Computed values

Q: What does HSE06 give for Ga substituting for Si (5-fold site) in La2AuCu4Si3 (space group C222) (1 in 9)?
A: The electronic density of states near the Fermi level (within about 0.4 eV) is 0.334 states/eV per atom.

Q: What does SCAN+rVV10 give for Ta2W2S7Te (space group P3m1)?
A: The electronic density of states near the Fermi level (within about 0.4 eV) is 0.350 states/eV per atom.

Task: estimate the PBEsol result for a neutral zirconium vacancy (V_Zr) (next to 3 C and 3 N) in Zr8C3N4 (space group C2/m) (30 atoms per supercell).
Answer: electronic density of states near the Fermi level (within about 0.4 eV) 0.308 states/eV per atom

Q: What does PBEsol give for ScGe2 (space group C2/c)?
A: The electronic density of states near the Fermi level (within about 0.4 eV) is 0.398 states/eV per atom.

Q: What does HSE06+D3(BJ) give for a neutral native sulfur interstitial (S_i) in NbWMoS6 (space group P3m1) (36 atoms per supercell) (remark: doubtful: the cell, or its vacuum, may be too small for this result)?
A: The electronic density of states near the Fermi level (within about 0.4 eV) is 0.219 states/eV per atom.

Task: estimate the HSE12 result for gold on the tantalum site (Au_Ta) (site 1 of 2) in 6R-TaSe2 (space group R3m) (1 out of 8).
Answer: electronic density of states near the Fermi level (within about 0.4 eV) 0.367 states/eV per atom

Q: What does WC give for FeB (space group Cmcm)?
A: The electronic density of states near the Fermi level (within about 0.4 eV) is 0.782 states/eV per atom, the spin polarization near the Fermi level is -51.33 % and the maximum local spin moment is 1.167 μB.
Experimentally, FeB (Pnma) has an ordered moment of 1.1 μB (for Fe, 4 K, magnetisation).

Task: estimate the r2SCAN result for a neutral Ni vacancy (site 2 of 4) in PtNi4CuAl6 (space group P4mm) (24-atom cell).
Answer: electronic density of states near the Fermi level (within about 0.4 eV) 0.342 states/eV per atom

Q: What does PBEsol give for Sb substituting for Ge (site 2 of 2) in Pd2Ge (space group P31m) (1 in 9)?
A: The electronic density of states near the Fermi level (within about 0.4 eV) is 0.203 states/eV per atom.

Task: estimate the r2SCAN+D3(BJ) result for a neutral copper-on-calcium antisite defect (Cu_Ca) in Ca2Cu2PAs (space group P-6m2) (24 atoms per supercell).
Answer: electronic density of states near the Fermi level (within about 0.4 eV) 0.122 states/eV per atom

Task: estimate the HSE12s result for anti-CdI2-type Ta2C.
Answer: electronic density of states near the Fermi level (within about 0.4 eV) 0.210 states/eV per atom

Q: What does AM05 give for La4Ni3Sb8 (space group Fmm2)?
A: The electronic density of states near the Fermi level (within about 0.4 eV) is 0.586 states/eV per atom.